## tetragonal CuBe₂GaS₄ [I-42m]
DFT (r2SCAN) results
G: 52 GPa
modulus of elasticity: 131 GPa

## rhombohedral La₂InTe [R-3m]
DFT (r2SCAN) results
volume: 35.1 Å^3/atom

## Pt4Cu3Ga [Pmmm]
DFT (r2SCAN) results
total magnetic moment per atom: 0.00 μB per atom

## orthorhombic Sc₃Ir₂Cu [Cmmm]
DFT (r2SCAN) results
heat of formation: -0.85 eV per atom

## monoclinic MgTi₂O₂(PO₄)₂ [P2₁/c]
r²SCAN0 results
calculated smallest valence-to-conduction band separation at the same k-point: 6.41 eV
theoretical density: 3.33 g cm⁻³
ΔE vs. competing phases: -10 meV atom⁻¹
observed: band gap = 3.37 eV (powder, diffuse reflectance)

## monoclinic ZnSnSbP [Cc]
r²SCAN+rVV10 results
G: 34 GPa
modulus of elasticity: 87 GPa

## monoclinic Hg₂ZnTe₃ [Cc]
the Wannier-Mott model (on r²SCAN's masses and permittivity) results
remark: by the Wannier-Mott model
calculated binding energy of the exciton associated with the optical gap: 0.00 eV

## rhombohedral In₂O₃
hybrid DFT (HSE06) results
calculated energy band gap: 2.78 eV
observed: band gap = 3.0 eV (corundum type, approximate)